crystal; space group; case; theory; remark; ω_max(Γ) [cm^-1]; expt.
CuTlSe2; P-4m2; -; LDA; without LO-TO splitting; 206; -
Sr2SeH2; I4/mmm; -; BEEF-vdW; without LO-TO splitting; 934; -
yttrium orthoniobate; I41/amd; -; r²SCAN; without LO-TO splitting; 908; YNbO4 (M fergusonite (monoclinic), C2/c): highest zone-centre phonon = 832 cm⁻¹ (Raman-active modes only, Raman spectroscopy)
vanadium(V) fluoride; P4/n; at 3 GPa; HSE06+D3; without LO-TO splitting; 808; -
BaSrZn2In2; P-3m1; -; PBEsol; without LO-TO splitting; 152; -
Ca2SSe; R-3m; -1.5% biaxial strain in the (0001) plane; r²SCAN; without LO-TO splitting; 274; -
MgYAu2Hg2; P-3m1; on the lattice of MgYAu2Zn2; PBEsol; without LO-TO splitting; 254; -
scandium(III) phosphate; P2/c; -; SevenNet-l3i5+D3(BJ) (machine-learned potential); without LO-TO splitting; 890; -
KNa2PO3S; Cm; -; r²SCAN; without LO-TO splitting; 1055; -
Cd2SnO4; Pbam; +1.5% uniaxial strain along [001]; PBEsol; without LO-TO splitting; 584; -
AgAu; Pmma; on the lattice of PdAu; r²SCAN; without LO-TO splitting; 190; -
nickel disilicide; P4/mmm; -; PET-OMat-S (machine-learned potential); without LO-TO splitting; 478; -
AlB2P2As; I-4m2; +1.5% biaxial strain in the (100) plane; r²SCAN; without LO-TO splitting; 687; -
ScAgZn2; F-43m; -; HSE06; without LO-TO splitting; 235; -
YNi2In; R-3m; -; PBEsol; without LO-TO splitting; 220; -
Hg2Ge2P3Sb; C2; on the lattice of Hg2Ge2P3As; r²SCAN; without LO-TO splitting; 392; -
Ba2YAlO5; Imma; -; PBEsol; without LO-TO splitting; 773; -
In2AlP2Sb; P3m1; -; PET-OMat-S (machine-learned potential); without LO-TO splitting; 331; -
Mg2CuAlSe4; I-42m; +3% biaxial strain in the (100) plane; PBEsol+D3; without LO-TO splitting; 360; -
HP1-silicon(IV) sulfide; -; -; HSE06+D3; without LO-TO splitting; 617; SiS2 (bulk chain structure of edge-sharing tetrahedra, Ibam): highest zone-centre phonon = 630 cm⁻¹ (Raman)
Ba2SrMg2As4; C2/m; -; PET-OMAD-S (machine-learned potential); without LO-TO splitting; 268; -
Hf2Mn3Ga; R-3m; +0.5% biaxial strain in the (0001) plane; HSE06; without LO-TO splitting; 334; -
Ba2LaRuO6; P-1; -; PBEsol; "not the ground state; without LO-TO splitting"; 729; -
AgInSnO4; I-4; -; SevenNet-0 (machine-learned potential); without LO-TO splitting; 658; -